{"formula": "tetragonal Cs2InBiBr5Cl", "sg": "No. 107", "xc": "PET-OMat-S (machine-learned potential)", "average volume per atom [Å3/atom]": 42}
{"formula": "cubic Fe", "sg": "No. 225", "xc": "DFT (PBEsol)", "remark": "doubtful", "average volume per atom [Å3/atom]": 10, "expt.": "Fe (Im-3m): volume 11.78 Å³/atom (diffraction)"}
{"formula": "monoclinic HfZrBr4Cl4", "sg": "No. 3", "xc": "PET-MAD-S 1.6+D3(BJ) (machine-learned potential)", "average volume per atom [Å3/atom]": 30}
{"formula": "HfTi2MoN2", "sg": "C2", "xc": "DFT (PBEsol)", "average volume per atom [Å3/atom]": 13}
{"formula": "In3Al2As2Sb3", "sg": "Imm2", "xc": "DFT (PBE)", "average volume per atom [Å3/atom]": 31}
{"formula": "orthorhombic RuIr2NiSi8", "sg": "No. 47", "xc": "DFT (r2SCAN)", "average volume per atom [Å3/atom]": 15}
{"formula": "K2Cd2O3", "sg": "P21/c", "xc": "MACE-MPA-0 (machine-learned potential)", "average volume per atom [Å3/atom]": 19, "expt.": "volume 18.24 Å³/atom (diffraction)"}
{"formula": "orthorhombic Ga4N3As", "sg": "No. 25", "xc": "MACE-MPA-0 (machine-learned potential)", "average volume per atom [Å3/atom]": 14}
{"formula": "tetragonal Mg3ZnO4", "sg": "No. 123", "xc": "PET-OMAD-S+D3(BJ) (machine-learned potential)", "average volume per atom [Å3/atom]": 9}
{"formula": "NiAs-type CrTe", "xc": "PET-OMat-S (machine-learned potential)", "average volume per atom [Å3/atom]": 23, "expt.": "volume 21.31 Å³/atom (diffraction)"}
{"formula": "cristobalite-like GeSe2", "sg": "I-42d", "xc": "DFT (PBEsol)", "average volume per atom [Å3/atom]": 27}
{"formula": "monoclinic SnCN2H5I2Br", "sg": "No. 6", "xc": "PET-MAD-S 1.6 (machine-learned potential)", "average volume per atom [Å3/atom]": 20}
{"formula": "monoclinic ZrTiO4", "sg": "No. 13", "xc": "MACE-MPA-0 (machine-learned potential)", "average volume per atom [Å3/atom]": 13}
{"formula": "rhombohedral Ga2Al3As4Sb", "sg": "No. 160", "xc": "DFT (PBEsol)", "average volume per atom [Å3/atom]": 24}
{"formula": "monoclinic BiS2", "sg": "No. 12", "xc": "PW91", "average volume per atom [Å3/atom]": 26}
{"formula": "trigonal NiAgAl3", "sg": "No. 156", "xc": "EAM (force field)", "average volume per atom [Å3/atom]": 17}